Calculated properties

When ordered Ga0.25Al0.75N in R3m (pressurized to 4 GPa) is calculated with GW (G0W0 from HSE06), the theoretical bandgap energy is 4.52 eV. In the lab, Ga0.25Al0.75N (alloy, wurtzite, P63mc) shows a band gap of 5.25 eV (film, 300 K, deep-UV photoluminescence).
When ordered TiMoSe2.5Te1.5 in P3m1 (+2% biaxial strain parallel to (0001)) is calculated with vdW-DF-cx, the theoretical bandgap energy is 0.00 eV.
We ran CAM-B3LYP on luzonite-type Ga0.75Al0.25As and found that its theoretical bandgap energy is 3.92 eV. As measured, Ga0.75Al0.25As (alloy, F-43m) has a band gap of 1.81 eV (film, 300 K, direct, reflectivity).
We ran PBEsol+DMFT on VO (vanadium(II) oxide) in P4/nmm and found that its theoretical bandgap energy is 0.00 eV.
When Pt3CuAl2 in P4/mmm (on the lattice of Rh3CuAl2) is calculated with vdW-DF3-opt1, the theoretical bandgap energy is 0.00 eV.
We ran BEEF-vdW on SnTeS4 in P2/m and found that its theoretical bandgap energy is 0.86 eV.
We ran r²SCAN on CdRuPdIn in F-43m and found that its theoretical bandgap energy is 0.00 eV.
When Sr2CdB2O6 in C2/m is calculated with GW (G0W0 from HSE06), the theoretical bandgap energy is 5.88 eV.
When CsK4CuO2Se in P4/mmm is calculated with r²SCAN, the theoretical bandgap energy is 1.44 eV.
We ran r2SCAN+SOC on BaZnAuGa2 in Imm2 (using the BaMgAuGa2 cell parameters) and found that its theoretical bandgap energy is 0.00 eV.
When HfTiP in P4/nmm is calculated with HSE, the theoretical bandgap energy is 0.00 eV.
When half-Heusler HfCoBi is calculated with HSE, the theoretical bandgap energy is 1.22 eV.
We ran MS2 on AgPt in P4/mmm (1/1 superlattice) and found that its theoretical bandgap energy is 0.00 eV.
We ran r²SCAN on rock-salt ScN in Fm-3m (+3% biaxial strain in the (110) plane, other dimensions held) and found that its theoretical bandgap energy is 0.30 eV. When unstrained ScN (Fm-3m) is measured, the band gap is 0.9 eV.
We ran HSE on ordered Sn0.5Ge0.5O2 in I-4m2 (-1.6% biaxial strain parallel to (001)) and found that its theoretical bandgap energy is 3.23 eV.
We ran GGA-PBEsol on D03 Cu3Al (ε_biax = +2% in the (111) plane, all other strains zero) and found that its theoretical bandgap energy is 0.00 eV.
When Na2Bi2O2SSe in P4mm ([001] axis strained uniaxially by +0.75%) is calculated with HSE, the theoretical bandgap energy is 1.62 eV.
We ran HSE on MgVO3 in Cmcm (+1.6% biaxial strain parallel to (100)) and found that its theoretical bandgap energy is 4.00 eV.
When ScGeSbSe4 in R3m is calculated with DFT-LDA, the theoretical bandgap energy is 0.00 eV.
We ran HSE on BaSrPBr in R3m and found that its theoretical bandgap energy is 2.16 eV.
When SrCa2Sb2 in P-3m1 is calculated with GLLB-SC, the theoretical bandgap energy is 2.53 eV.
We ran SCAN+rVV10 on ZrNH in F-43m and found that its theoretical bandgap energy is 2.09 eV.
When ordered Ta0.5Nb1.5Au in Amm2 is calculated with HSE, the theoretical bandgap energy is 0.00 eV.
We ran DSH on LaGaIn2O6 in R-3 and found that its theoretical bandgap energy is 5.41 eV.